- rhombohedral RbFeF6 [No. 166], on the lattice of RbRuF6: HSE06 hybrid DFT calculated band-gap energy 4.04 eV
- rhombohedral In4GaP4Sb [No. 160]: r2SCAN+D3(BJ) calculated band-gap energy 0.00 eV
- CaPtGe [P63/mmc]: rev-vdW-DF2 calculated band-gap energy 0.00 eV
- trigonal LiRuF6 [No. 149]: GW (G0W0 from HSE06) calculated band-gap energy 5.91 eV
- triclinic BaAl2SiSe6 [No. 1]: DFT (PBEsol) calculated band-gap energy 2.17 eV
- MnGa2S4 [I-4], +3% biaxial strain in the (001) plane, other dimensions held: PBEsol+DMFT calculated band-gap energy 2.67 eV [measured: unstrained MnGa2S4 (I-4): band gap = 3.47 eV (single crystal, in the basal plane, spectroscopic ellipsometry)]
- Sr4ZnAl [P4/mmm]: WC calculated band-gap energy 0.00 eV
- tetragonal SrRhGeSi2 [No. 107]: HSEsol calculated band-gap energy 0.00 eV
- tetragonal NbWMo2 [No. 123]: mBEEF calculated band-gap energy 0.00 eV
- CaZn2Ga4 [I4/mmm]: HSE06 hybrid DFT calculated band-gap energy 0.00 eV
- trigonal Hf2PtS5Se [No. 156], -1% uniaxial strain along [1-100]: HSE06+D3(BJ) calculated band-gap energy 0.94 eV
- beta-nickel monoaluminide, +2% uniaxial strain along [110]: HSE06 hybrid DFT calculated band-gap energy 0.00 eV [measured: unstrained NiAl (CsCl structure, Pm-3m): band gap = 0 eV (metallic, no gap)]